First-principles data

| compound | space group | functional | result | measured |
|---|---|---|---|---|
| rhombohedral CuAl$_4$ | R-3m, No. 166 | r2SCAN | phonon resistivity ρ$_{ph}$ perpendicular to c at T = 300 K 4.846 micro-ohm cm; phonon-limited resistivity along the c axis at 300 K 5.548 micro-ohm cm; EPC constant λ 0.391; 300 K electron mean free path 17.69 nm | - |
| Ta4CN | C2/m | AM05 | density of electronic states g(E) within roughly 0.2 eV on either side of the Fermi level 0.370 states/eV per atom | - |
| monoclinic Ga$_2$B$_2$N$_2$SbAs | Cm, No. 8 | BEEF-vdW | density of electronic states g(E) within roughly 0.4 eV on either side of the Fermi level 0.094 states/eV per atom; enthalpy of mixing ΔH$_{mix}$ from the P3m1 end members GaBNSb and GaBNAs 21.49 meV/atom | - |
| ScTiW | Imma | vdW-DF3-opt2 | density of electronic states g(E) within roughly 0.2 eV on either side of the Fermi level 2.068 states/eV per atom | - |
| PbGeSi4 | Cm | PET-OMat-S (machine-learned potential) | K$_0$ 65 GPa | - |
| tetragonal YSc$_3$In$_4$ | I4/mmm, No. 139 | SevenNet-l3i5 (machine-learned potential) | c$_{44}$ 26.85 GPa; VRH Poisson's ratio 0.341; longitudinal sound speed in the polycrystalline material 4.002 km/s; shear sound speed (polycrystalline) 1.967 km/s; Debye characteristic temperature from elastic data 229.0 K | - |
| fluorite-type cobalt disilicide | - | PBEsol | volume per atom 12 Å³ per atom | volume 12.87 Å³/atom (diffraction) |
| monoclinic Cs$_2$KAc$_3$Te$_6$ | C2/m, No. 12 | HISS+SOC | calculated band gap E$_g$ 2.4 eV | - |